First-principles data

- Na9Li6Mg (R3m), close pair: PET-OMat-S (machine-learned potential) (remark: doubtful: the cells may differ in a second way, such as a distortion that only some of them made, so their differences needn't come from the stated change) pair interaction energy E_int (negative values indicate attraction) -0.242 eV
- potassium hexafluoroarsenate (KAsF6) (C2/m): SevenNet-0 (machine-learned potential) average volume per atom 16.5 Å³ per atom [measured: KAsF6 (R-3): volume = 14.17 Å³/atom (291 K, diffraction)]
- RuFe5Ti3Si2Ge (Cm): HSE Si–neighbour distance averaged over the 14 closest atoms 2.635 Å, Ge–neighbour distance averaged over the 14 closest atoms 2.648 Å
- Ba4SbTe2Br (I4/mmm): SCAN (remark: doubtful: it includes the strain energy of another functional's geometry) formation energy per atom -1.92 eV per atom
- CuInTe2 (Pmn21): SevenNet-0 (machine-learned potential) average volume per atom 31.2 Å³ per atom [measured: CuInTe2 (I-42d): volume = 29.33 Å³/atom (diffraction)]
- InIr4Se8 (I-4m2), Rh replacing Ir, substitution level 1/8: r²SCAN electronic density of states near the Fermi level (within about 0.4 eV) 0.471 states/eV per atom
- ordered Sn0.5Ge0.5Se2 (P-42c), neutral vacancy on the Se sublattice, 24-atom supercell, elemental reference states: r²SCAN defect formation energy 1.49 eV
- Y2ScAs2 (P4/mbm), neutral As interstitial, 30-atom cell: r²SCAN maximum host-atom displacement Δr_max 0.440 Å